Calculations on CdZnSe2 (space group P3m1) with r2SCAN yield a theoretical minimum direct band gap of 1.217 eV. In the lab, CdZnSe2 (alloy, F-43m) shows a band gap of 2.1 eV (experimental value quoted from Adachi's 2009 compilation).
Calculations on SnSiGe2 (space group P3m1) with PBE yield a volume per atom of 25.8 Å³ per atom.
Calculations on Ag₄NiO₃ (space group C2/c) with PBE+U yield a volume per atom of 15.2 Å³ per atom.
With r2SCAN, we obtain for B1 lanthanum nitride an a-axis lattice constant of 5.299 Å, a mass density of 6.824 g cm⁻³, an average nearest-neighbour interatomic distance of 2.650 Å, a minimum first-shell distance around N of 2.650 Å and a maximum distance from N to its first-shell neighbors of 2.650 Å. When it is measured, a = 5.3 Å (NaCl type) and the density is 6.73 g/cm³.
Calculations on Zr₄AlGe (space group P6̄m2) with rSCAN yield a DOS near EF (about ±0.2 eV) of 0.724 states/eV per atom.
Calculations on ReAg₂Cl₆ (space group R3̄) with rSCAN (remark: not the ground state) yield a magnetic moment per atom of 0.33 μB/atom.
With PBE, we obtain for NaLiTa₂O₆ (space group R3) a theoretical band-gap energy of 4.53 eV.
Calculations on CdZn₅S₆ (space group P3m1) with LDA (VWN) yield a theoretical band-gap energy of 1.30 eV.
With PBE, we obtain for ordered Al₀.₅Ga₁.₅O₃ (space group R3) a me* of 0.26 m0.
With rVV10, we obtain for BaPbZr₂O₆ (space group Pmm2) (-1.5% [001] uniaxial strain) (remark: doubtful) a directionally averaged hole effective mass (harmonic mean) of 1.624 m0.
Calculations on sudovikovite (platinum diselenide) with LDA (remark: doubtful: it relaxed to a cell whose proportions differ from the given one's by over 8%) yield a volume per atom of 19.8 Å³ per atom. Experiment gives it a volume of 20.18 Å³/atom (diffraction).
Calculations on ordered Mg₀.₅Zn₀.₅O (space group P3m1) (-0.8% [0001] uniaxial strain) with PBE yield an a-axis lattice constant of 3.308 Å, a cell parameter along the c axis of 5.166 Å, a mass density of 4.127 g cm⁻³, an average nearest-neighbour interatomic distance of 1.994 Å, a minimum first-shell distance around Mg of 1.985 Å and a maximum distance from Mg to its first-shell neighbors of 2.001 Å.
Calculations on AgTe (space group F4̄3m) with PBE yield a DOS near EF (about ±0.2 eV) of 0.895 states/eV per atom and an average vF of 5.453 10⁵ m/s.
Calculations on ZrNb₅N₆ (space group Cmmm) with PBE yield a volume per atom of 10.9 Å³ per atom.
With PBEsol, we obtain for Cd4SeTe3 (space group P4/mmm) a volume per atom of 25.7 Å³ per atom.
Calculations on TiHfSiGe (space group Pmm2) with PET-OMAD-S (machine-learned potential) yield a frequency of the lowest Γ-point optical mode (negative values denote imaginary frequencies) of -36.12 cm-1.
With r2SCAN, we obtain for ordered Ge₀.₂₅Si₀.₇₅O₂ (space group C2) a volume per atom of 14.4 Å³ per atom.
With PBE, we obtain for thallium lead iodide (space group Pm3̄m) (at p = 2 GPa) (remark: without LO-TO splitting) a highest phonon wavenumber at q = 0 (without LO–TO splitting) of 110 cm-1.
With SevenNet-0 (machine-learned potential), we obtain for BaSrHfTiO6 (space group Pmmm) a volume per atom of 13.6 Å³ per atom.
Calculations on Pb₃Ge₂Te₅ (space group R3̄m) ((101̄0) biaxial strain, ε = -1%) with PBEsol yield a volume per atom of 29.8 Å³ per atom.
With MACE-MPA-0 (machine-learned potential), we obtain for Ag₃Pt₃Si₂ (space group Pmmm) a frequency of the lowest Γ-point optical mode (negative values denote imaginary frequencies) of -97.38 cm-1.
With PBE, we obtain for CoNiCu2 (space group P3m1) (-1% biaxial strain in the (0001) plane) an a-axis lattice constant of 2.490 Å, a cell parameter along the c axis of 8.397 Å, a mass density of 9.014 g cm⁻³, an average nearest-neighbour interatomic distance of 2.474 Å, a minimum first-shell distance around Ni of 2.458 Å and a maximum distance from Ni to its first-shell neighbors of 2.559 Å.
Calculations on La2MnAlO6 (space group P4/mmm) (at 16 GPa) with PBEsol (remark: doubtful) yield a spin polarization P close to the Fermi level of -54.02 % and a largest single-site spin moment (m_max) of 2.216 μB.
Calculations on antifluorite sodium selenide ((110) biaxial strain, ε = +1%) with GLLB-SC yield a me* of 0.31 m0.